Calculations on C₄H₁₂F₄O₂Te₂Ge₂ in P1̄, No. 2 (at 4.5 gigapascals) with r2SCAN+rVV10+SOC yield a mean electron mass of 0.72 electron masses.

With MS-PBEl, we obtain for PtCo₂PdNi₄ in Pmmm, No. 47 (+1% uniaxial strain parallel to [100]) (remark: doubtful: the cells may be in different spin or electronic states, so their differences needn't come from the stated change) a density of states within about 0.2 eV of the Fermi level of 0.926 states/eV per atom, a spin polarisation near the Fermi level of -69.48 % and a largest spin moment on one atom of 2.037 μB.

With DFT (PBEsol), we obtain for Ag₅Cu₂ in I4/mmm, No. 139 a density of states within about 0.2 eV of the Fermi level of 0.282 states/eV per atom, a shear modulus (Hill average) of 36.77 GPa, a Young's modulus (Hill average) of 100.8 GPa, an elastic constant C11 of 179.5 GPa, an elastic constant C12 of 87.19 GPa and an elastic constant C13 of 122.0 GPa.

Calculations on Mn₃P in I4̄, No. 82 (+0.8% uniaxial strain parallel to [001]) with SevenNet-l3i5 (machine-learned potential) yield an energy relative to the unstrained cell of 0.272 meV/atom and a uniaxial stress, positive in tension of 0.986 GPa.

With r2SCAN meta-GGA, we obtain for ordered Mg₀.₅Cd₀.₅Pt₂Ga in Cmmm, No. 65 an energy of formation of -0.61 eV per atom.

Calculations on Zr₈Co₂N in C2/m, No. 12 (-1.2% uniaxial strain parallel to [010]) with r2SCAN meta-GGA (remark: doubtful: the average over energy may be far from the value at the Fermi level itself, and can even change the other way) yield a density of states within about 0.4 eV of the Fermi level of 0.887 states/eV per atom.

Calculations on ordered Zn₀.₂Cd₀.₈Se in I4̄, No. 82 with DFT (PBEsol) yield a hole mass (harmonic mean over directions) of 0.148 m_e, a shear modulus (Hill average) of 17.50 GPa, a Young's modulus (Hill average) of 47.45 GPa, an elastic constant C11 of 73.58 GPa and an elastic constant C12 of 42.58 GPa.

With EAM (force field), we obtain for NiAl4 in I4/m (-1.2% biaxial strain in the (001) plane) a volume of 14.1 Å³ per atom.

With DFT (PBEsol), we obtain for AgCdSbS₄ in I4̄, No. 82 (remark: doubtful) a hole mass (harmonic mean over directions) of 0.427 m_e.

Calculations on TaCo₂Al₅ in I4/mmm, No. 139 (at 3 gigapascals) with r2SCAN meta-GGA yield a change in volume of -1.769 %.

Calculations on Cd₄Zn₂S₃Se₃ in C2/m, No. 12 with SOGGA yield a density of states within about 0.4 eV of the Fermi level of 0.213 states/eV per atom.

Calculations on FePd₂PtNi₄ in Pm, No. 6 with MACE-MPA-0 (machine-learned potential) yield an energy of formation of -0.04 eV per atom.

Calculations on ordered As₂S₀.₅Se₂.₅ in C2/m, No. 12 with PET-OMat-S (machine-learned potential) yield a shear modulus (Hill average) of 17.73 GPa, a Young's modulus (Hill average) of 43.20 GPa, a Poisson's ratio (Hill average) of 0.218, a longitudinal speed of sound in a polycrystal of 3.187 km/s, a transverse speed of sound in a polycrystal of 1.913 km/s and an elastic Debye temperature of 215.7 K.

With mBJ, we obtain for ordered Mg₀.₅Zn₀.₅MoO₄ in P2, No. 3 (+0.75% shear, axes [010] and [001]) (remark: doubtful: the differences between the cells may be largely numerical noise or rounding) a hole mass (harmonic mean over directions) of 2.815 m_e.

With PBEsol+DMFT, we obtain for Pd₆MnNiS₈ in P2/m, No. 10 (+0.5% uniaxial strain parallel to [100]) a calculated band gap of 0.00 eV.

With WC, we obtain for Cd₃Zn₃SSe₅ in P3m1, No. 156 (remark: doubtful: it includes the strain energy of another functional's geometry) an energy of formation of -0.58 eV per atom.

With MACE-MPA-0 (machine-learned potential), we obtain for MoSTe in Imma an energy of formation of -0.01 eV per atom.

With DFT (PBEsol), we obtain for defect chalcopyrite CdAl₂Se₄ ((001)-plane biaxial strain: +1.6%) a mean electron mass of 0.18 electron masses.

With DFT (PBEsol), we obtain for Fe2Co5Ni2Si in P4/mmm a density of 9.117 g/cm³, a mean distance to the nearest neighbour of 2.379 Å, a lattice constant a of 2.450 Å, a lattice constant c of 16.75 Å and a mean distance from the Co site to its 12 nearest neighbours of 2.423 Å.

Calculations on K2SrCd2Te4 in C2/m with DFT (PBEsol) yield a volume of 35.0 Å³ per atom.

With optB86b-vdW, we obtain for ordered Mo₀.₂₅W₀.₇₅S₁.₇₅Te₀.₂₅ in P3m1, No. 156 a volume of 18.8 Å³ per atom.

With DFT (PBEsol), we obtain for Sc2ZnSb4 in P-4m2 (-1.6% biaxial strain in the (001) plane) a volume of 23.1 Å³ per atom.

With r2SCAN meta-GGA, we obtain for Ag2AlGaS4 in I-4 a mean electron mass of 0.22 electron masses.

With r2SCAN meta-GGA, we obtain for CoGe₂ in C2/m, No. 12 a volume of 14.3 Å³ per atom.

With r2SCAN meta-GGA, we obtain for RuPN in Pmn2₁, No. 31 (Pmn21 ordering) a volume of 11.5 Å³ per atom.

With SevenNet-0 (machine-learned potential), we obtain for Mg₂YbWO₆ in R3, No. 146 (remark: without LO-TO splitting) a top optical phonon of 792 cm⁻¹.

Calculations on infinite-layer LaNiO₂ with AM05+U (remark: doubtful) yield a largest spin moment on one atom of 0.000 μB.

Calculations on Rh in Fm3̄m, No. 225 with PET-OMat-S (machine-learned potential) yield a volume of 14.0 Å³ per atom. In the lab, it shows a volume of 13.75 Å³/atom (diffraction).

Calculations on InTlF₆ in R3̄, No. 148 with r2SCAN meta-GGA (remark: doubtful: it relaxed to a cell whose proportions differ from the given one's by over 8%) yield a mean electron mass of 0.53 electron masses.

Calculations on Ge₂Te₃ in P3̄1m, No. 162 (+0.5% uniaxial strain parallel to [0001]) with HSE06 hybrid DFT yield a density of states within about 0.2 eV of the Fermi level of 0.305 states/eV per atom.

Calculations on ordered Rb₀.₅Na₀.₅BaP in P4̄m2, No. 115 with r2SCAN meta-GGA yield a bulk modulus of 27 GPa.

Calculations on RbAuH₂S₂ in Pm, No. 6 with rev-vdW-DF2 (remark: doubtful) yield a hole mass (harmonic mean over directions) of 3.270 m_e.